{"compound": "Ga4AlP2As3", "space_group": "R3m, rhombohedral", "system": "-1.5% biaxial strain in the (0001) plane", "method": "HSE06 hybrid DFT", "computed band-gap energy [eV]": 1.82}
{"compound": "MgLa3Y2", "space_group": "P4/mmm", "system": "-1.5% uniaxial strain along [110]", "method": "MACE-MPA-0 (machine-learned potential)", "strain energy [meV per atom]": 0.710, "longitudinal stress in uniaxial tension (+) or compression (−) [GPa]": -0.434}
{"compound": "TiCo2Ge", "space_group": "Fm-3m", "method": "HSE06 hybrid DFT", "remark": "doubtful", "computed band-gap energy [eV]": 0.00}
{"compound": "Pb2HgSnS4", "space_group": "Pmm2, orthorhombic", "method": "optB86b-vdW", "DOS within ~0.2 eV of EF [states/eV per atom]": 0.128}
{"compound": "Zr3Sc3Ru2Rh4", "space_group": "I4/mmm, tetragonal", "method": "HISS", "computed band-gap energy [eV]": 0.00}
{"compound": "Y3AlN", "space_group": "Pm-3m, cubic", "system": "+0.8% biaxial strain in the (111) plane", "method": "r2SCAN+rVV10", "cell volume per atom [A^3/atom]": 21.8}
{"compound": "monoclinic Ba2BiSbO6", "system": "+3% uniaxial strain along [100], other dimensions held", "method": "M06-SX", "computed minimum direct energy gap [eV]": 4.286}
{"compound": "B3 aluminum antimonide", "system": "-3.6% biaxial strain in the (001) plane", "measured": "unstrained AlSb (F-43m): volume 28.86 Å³/atom (diffraction)", "method": "HSE06 hybrid DFT", "cell volume per atom [A^3/atom]": 28.2}